Computed values

According to r2SCAN meta-GGA, BaFeO6Pt (space group P-31c) (antiferromagnetic order between adjacent (0001) planes) has a volume of 14.4 Å³/atom.
At the sX-LDA level, InSbSn (space group F-43m) shows a computed band gap of 0.00 eV.
According to r2SCAN meta-GGA, Ba2YBiO2Te3 (space group Cm) (remark: doubtful) has a hole mass (harmonic mean over directions) of 0.675 m_e.
At the rMS-RPBEl level, C2Sc (space group C2/c) shows a computed band gap of 0.00 eV.
At the rSCAN level, Nb4P5 (space group I4/m) (+1% biaxial strain in the (001) plane) shows a density of states within about 0.2 eV of the Fermi level of 0.506 states/eV per atom.
According to DFT (PBEsol), SrCa3Cu4 (space group P3m1) (+2% uniaxial strain along [1-100], other dimensions held) has a density of states within about 0.2 eV of the Fermi level of 0.542 states/eV per atom, an energy relative to the unstrained cell of 2.415 meV/atom and a uniaxial stress, positive in tension of 1.354 GPa.
In experiments on PbS (galena, Fm-3m), the density is 7.6 g/cm³. According to r2SCAN+rVV10, PbS (space group P6_3mc) has a density of 6.755 g/cm³, a mean distance to the nearest neighbour of 2.682 Å, a lattice constant a of 3.978 Å, a lattice constant c of 17.17 Å and a mean distance from the S site to its 3 nearest neighbours of 2.682 Å.
According to HSE06 hybrid DFT, AgAl4Ni3 (space group P-4m2) (uniaxially strained by +1.6% along [001]) has a computed band gap of 0.00 eV.
At the r2SCAN meta-GGA level, Zr8NiRuGa2 (space group P422) shows a computed band gap of 0.00 eV.
At the DFT (PBEsol) level, Co3Pd (space group P-6m2) (remark: doubtful) shows a magnetocrystalline anisotropy (positive for an easy axis) of 0.092 meV/atom and a magnetocrystalline anisotropy per volume (positive for an easy axis) of 1.278 MJ/m³.
At the DFT-LDA level, Al3Zn3Zr2 (space group Pmmm) (-0.75% isotropic strain within the (100) plane) shows a computed band gap of 0.00 eV.
In experiments on unstrained Nb2Se3 (P21/m), the band gap is 0 eV (a metal, no gap). At the r2SCAN+SOC level, Nb2Se3 (space group P2_1/m) (+3.6% isotropic strain within the (100) plane) shows a computed band gap of 0.00 eV.